DFT results

* Ni₆SnCo [P4/mmm, #123]: MACE-MPA-0 (machine-learned potential) minimum optical phonon frequency ω_min at the Γ point (imaginary modes negative) 73.12 cm-1
* CsRbO₆ [Cmmm, #65]: MACE-MPA-0 (machine-learned potential) (remark: doubtful: it relaxed to a cell whose proportions differ from the given one's by over 8%) minimum optical phonon frequency ω_min at the Γ point (imaginary modes negative) -62.08 cm-1
* Pt3C [P6322]: PET-OMat-S (machine-learned potential) minimum optical phonon frequency ω_min at the Γ point (imaginary modes negative) 74.02 cm-1
* BN [F4̄3m, #216], +2% biaxial strain in the (111) plane, other dimensions held: PBEsol minimum optical phonon frequency ω_min at the Γ point (imaginary modes negative) 979.0 cm-1, average electronic part of the relative permittivity 4.678, isotropically averaged refractive index n(λ → ∞) 2.163, birefringence Δn (ne − no) -0.028; vs observed: unstrained BN (cubic, F-43m): electronic permittivity 4.5 (300 K); unstrained BN (hexagonal layered (hBN), P63/mmc): size of the birefringence 0.9 (single crystal, at 250 nm, optically negative, imaging spectroscopic ellipsometry); unstrained BN (zinc blende, F-43m): refractive index 2.1 (300 K, infrared)
* BaHSeBr [P6₃mc, #186]: N12 minimum optical phonon frequency ω_min at the Γ point (imaginary modes negative) 27.02 cm-1, average electronic part of the relative permittivity 3.421, isotropically averaged refractive index n(λ → ∞) 1.850, birefringence Δn (ne − no) -0.100
* Pd₂ZrMg [P4/mmm, #123]: PBEsol minimum optical phonon frequency ω_min at the Γ point (imaginary modes negative) 98.29 cm-1
* Pb₂CdPd₃Y₃ [Amm2, #38]: PET-OMat-S (machine-learned potential) minimum optical phonon frequency ω_min at the Γ point (imaginary modes negative) 57.32 cm-1
* NbTiC [R3m, #160]: SevenNet-l3i5 (machine-learned potential) minimum optical phonon frequency ω_min at the Γ point (imaginary modes negative) 155.6 cm-1
* Ni₁₂PdFe₃ [P4/mmm, #123]: PET-OMat-S (machine-learned potential) minimum optical phonon frequency ω_min at the Γ point (imaginary modes negative) 83.39 cm-1
* Fe₉Hf₂Sc [R3̄m, #166]: PET-OMat-S (machine-learned potential) minimum optical phonon frequency ω_min at the Γ point (imaginary modes negative) 95.24 cm-1
* GaAgMgTe₃ [Cm, #8]: PET-MAD-S 1.6 (machine-learned potential) minimum optical phonon frequency ω_min at the Γ point (imaginary modes negative) 36.99 cm-1
* Ni₂Mg₂Si₃ [C2/m, #12]: MACE-MPA-0 (machine-learned potential) minimum optical phonon frequency ω_min at the Γ point (imaginary modes negative) 127.7 cm-1
* Zn2In2N2SO [Pm]: PBEsol minimum optical phonon frequency ω_min at the Γ point (imaginary modes negative) 67.72 cm-1
* C₂N₂O₆S₂ [C2/c, #15]: MACE-MPA-0+D3(BJ) (machine-learned potential) (remark: doubtful: it relaxed to a cell whose proportions differ from the given one's by over 8%) minimum optical phonon frequency ω_min at the Γ point (imaginary modes negative) 27.16 cm-1
* PtSnZrTe₆ [Cm, #8]: MACE-MPA-0 (machine-learned potential) minimum optical phonon frequency ω_min at the Γ point (imaginary modes negative) 24.53 cm-1
* Sb₂Al₃PAs₄ [Imm2, #44]: MACE-MPA-0 (machine-learned potential) minimum optical phonon frequency ω_min at the Γ point (imaginary modes negative) -46.97 cm-1